Calculated properties

## monoclinic Hf2O3 in C2/m, No. 12
SevenNet-0 (machine-learned potential) results
Hill shear modulus: 65.09 GPa
Hill Young's modulus E_H: 167.2 GPa
Poisson's ratio (Hill): 0.284
longitudinal wave velocity of the polycrystalline aggregate: 4.502 km s⁻¹
transverse sound velocity v_t of the polycrystalline aggregate: 2.471 km s⁻¹
Debye temperature from elastic constants: 352.3 K

## SrYMg4Pt2 in Amm2
MACE-MPA-0 (machine-learned potential) results
Hill shear modulus: 26.84 GPa
Hill Young's modulus E_H: 69.05 GPa
Poisson's ratio (Hill): 0.286
longitudinal wave velocity of the polycrystalline aggregate: 3.891 km s⁻¹
transverse sound velocity v_t of the polycrystalline aggregate: 2.129 km s⁻¹
Debye temperature from elastic constants: 247.6 K

## monoclinic GaYZnSe2Te2 in C2, No. 5
PET-OMat-S (machine-learned potential) results
Hill shear modulus: 16.30 GPa
Hill Young's modulus E_H: 41.47 GPa
Poisson's ratio (Hill): 0.272
longitudinal wave velocity of the polycrystalline aggregate: 3.215 km s⁻¹
transverse sound velocity v_t of the polycrystalline aggregate: 1.800 km s⁻¹
Debye temperature from elastic constants: 191.9 K

## Pb2ZrO2Se2 in I4/mmm
SevenNet-0 (machine-learned potential) results
Hill shear modulus: 35.57 GPa
Hill Young's modulus E_H: 92.18 GPa
elastic stiffness c11: 161.4 GPa
elastic stiffness c12: 82.84 GPa
elastic stiffness c13: 34.41 GPa
elastic stiffness c33: 95.03 GPa

## TiCuAg in P6/mmm
PET-OMAD-S (machine-learned potential) results
Hill shear modulus: 40.12 GPa
Hill Young's modulus E_H: 109.2 GPa
elastic stiffness c11: 224.7 GPa
elastic stiffness c12: 125.9 GPa
elastic stiffness c13: 62.78 GPa
elastic stiffness c33: 236.1 GPa

## orthorhombic Cr5Nb in Cmmm, No. 65
PET-OMat-S (machine-learned potential) results
Hill shear modulus: 91.46 GPa
Hill Young's modulus E_H: 239.0 GPa
Poisson's ratio (Hill): 0.306
longitudinal wave velocity of the polycrystalline aggregate: 6.536 km s⁻¹
transverse sound velocity v_t of the polycrystalline aggregate: 3.453 km s⁻¹
Debye temperature from elastic constants: 492.2 K

## SiGe2 in C2221
SevenNet-0 (machine-learned potential) results
Hill shear modulus: 16.01 GPa
Hill Young's modulus E_H: 43.42 GPa
Poisson's ratio (Hill): 0.356
hardness (Vickers, empirical estimate): 2.418 GPa
longitudinal wave velocity of the polycrystalline aggregate: 3.977 km s⁻¹
transverse sound velocity v_t of the polycrystalline aggregate: 1.881 km s⁻¹

## hexagonal GaZn3Pd2Sc3 in P-6, No. 174
MACE-MPA-0 (machine-learned potential) results
Hill shear modulus: 35.51 GPa
Hill Young's modulus E_H: 93.40 GPa
elastic stiffness c11: 139.5 GPa
elastic stiffness c12: 62.56 GPa
elastic stiffness c13: 71.72 GPa
elastic stiffness c33: 87.34 GPa

## rhombohedral Ga3InBAs5 in R3m, No. 160
PET-MAD-S 1.6 (machine-learned potential) results
Hill shear modulus: 41.36 GPa
Hill Young's modulus E_H: 103.5 GPa
elastic stiffness c11: 123.4 GPa
elastic stiffness c12: 40.64 GPa
elastic stiffness c13: 34.33 GPa
elastic stiffness c33: 160.0 GPa

## AlB2-type CrB2
r²SCAN+rVV10 results
remark: doubtful
Hill shear modulus: 199.3 GPa
Hill Young's modulus E_H: 473.4 GPa
elastic stiffness c11: 610.9 GPa
elastic stiffness c12: 137.1 GPa
elastic stiffness c13: 105.8 GPa
elastic stiffness c33: 403.8 GPa
expt.: shear modulus 175 GPa (single crystal, 300 K, rectangular parallelepiped resonance), Young's modulus 540 GPa, C11 583.7 GPa (single crystal, 300 K, rectangular parallelepiped resonance), C12 117.3 GPa (single crystal, 300 K, rectangular parallelepiped resonance), C13 119.7 GPa (single crystal, 300 K, rectangular parallelepiped resonance), C33 343.3 GPa (single crystal, 300 K, rectangular parallelepiped resonance)

## orthorhombic Ni4CuPt3 in Pmm2, No. 25
EAM (force field) results
Hill shear modulus: 56.63 GPa
Hill Young's modulus E_H: 154.9 GPa
Poisson's ratio (Hill): 0.368
longitudinal wave velocity of the polycrystalline aggregate: 4.237 km s⁻¹
transverse sound velocity v_t of the polycrystalline aggregate: 1.938 km s⁻¹
Debye temperature from elastic constants: 282.8 K

## trigonal Al2NbV3N2 in P3m1, No. 156
PET-MAD-S 1.6 (machine-learned potential) results
Hill shear modulus: 99.30 GPa
Hill Young's modulus E_H: 247.0 GPa
elastic stiffness c11: 245.9 GPa
elastic stiffness c12: 61.53 GPa
elastic stiffness c13: 135.4 GPa
elastic stiffness c33: 360.9 GPa

## trigonal Mg3Pb3S2Se4 in P-3m1, No. 164
SevenNet-l3i5 (machine-learned potential) results
Hill shear modulus: 27.00 GPa
Hill Young's modulus E_H: 69.82 GPa
elastic stiffness c11: 85.31 GPa
elastic stiffness c12: 38.81 GPa
elastic stiffness c13: 41.15 GPa
elastic stiffness c33: 93.53 GPa

## monoclinic PtZrHfSe6 in Cm, No. 8
rVV10 results
Hill shear modulus: 20.07 GPa
Hill Young's modulus E_H: 50.93 GPa
Poisson's ratio (Hill): 0.269

## hexagonal In3AgAu2Ca3 in P-62m, No. 189
PET-OMAD-S (machine-learned potential) results
Hill shear modulus: 22.46 GPa
Hill Young's modulus E_H: 59.57 GPa
elastic stiffness c11: 92.32 GPa
elastic stiffness c12: 38.67 GPa
elastic stiffness c13: 50.88 GPa
elastic stiffness c33: 58.81 GPa

## orthorhombic Zn2Mg2CsAs3 in Pmmm, No. 47
PET-MAD-S 1.6 (machine-learned potential) results
Hill shear modulus: 22.50 GPa
Hill Young's modulus E_H: 55.12 GPa
Poisson's ratio (Hill): 0.225
longitudinal wave velocity of the polycrystalline aggregate: 3.762 km s⁻¹
transverse sound velocity v_t of the polycrystalline aggregate: 2.241 km s⁻¹
Debye temperature from elastic constants: 253.0 K

## tetragonal LiBaSeF in P4/nmm, No. 129
SevenNet-0 (machine-learned potential) results
Hill shear modulus: 20.70 GPa
Hill Young's modulus E_H: 53.42 GPa
elastic stiffness c11: 79.70 GPa
elastic stiffness c12: 24.36 GPa
elastic stiffness c13: 31.48 GPa
elastic stiffness c33: 52.74 GPa

## PtAgCu2 in P2/m
MACE-MPA-0 (machine-learned potential) results
Hill shear modulus: 48.51 GPa
Hill Young's modulus E_H: 130.8 GPa
Poisson's ratio (Hill): 0.348
longitudinal wave velocity of the polycrystalline aggregate: 4.116 km s⁻¹
transverse sound velocity v_t of the polycrystalline aggregate: 1.989 km s⁻¹
Debye temperature from elastic constants: 272.6 K

## tetragonal In4NPAs2 in P-4m2, No. 115
r²SCAN results
Hill shear modulus: 31.98 GPa
Hill Young's modulus E_H: 83.68 GPa
elastic stiffness c11: 124.9 GPa
elastic stiffness c12: 39.22 GPa
elastic stiffness c13: 57.90 GPa
elastic stiffness c33: 95.52 GPa

## trigonal CsGeO6I in P312, No. 149
PBEsol results
Hill shear modulus: 26.88 GPa
Hill Young's modulus E_H: 69.81 GPa
elastic stiffness c11: 160.5 GPa
elastic stiffness c12: 70.69 GPa
elastic stiffness c13: 18.32 GPa
elastic stiffness c33: 63.26 GPa

## orthorhombic Rh5Mo in Cmmm, No. 65
SevenNet-l3i5 (machine-learned potential) results
Hill shear modulus: 86.28 GPa
Hill Young's modulus E_H: 232.2 GPa
Poisson's ratio (Hill): 0.346
longitudinal wave velocity of the polycrystalline aggregate: 5.600 km s⁻¹
transverse sound velocity v_t of the polycrystalline aggregate: 2.720 km s⁻¹
Debye temperature from elastic constants: 373.2 K

## tetragonal Ca3PBrCl2 in P4/mmm, No. 123
r²SCAN results
Hill shear modulus: 28.79 GPa
Hill Young's modulus E_H: 70.47 GPa
elastic stiffness c11: 98.28 GPa
elastic stiffness c12: 12.43 GPa
elastic stiffness c13: 14.23 GPa

## monoclinic Ga4Bi4Se8TeS3 in Pm, No. 6
PET-MAD-S 1.6+D3(BJ) (machine-learned potential) results
Hill shear modulus: 17.26 GPa
Hill Young's modulus E_H: 44.10 GPa
Poisson's ratio (Hill): 0.278

## triclinic C14H20MnN2S10 in P-1, No. 2
rVV10 results
Hill shear modulus: 5.29 GPa
Hill Young's modulus E_H: 13.91 GPa
max. atomic spin moment m_s: 4.361 μB
Poisson's ratio (Hill): 0.315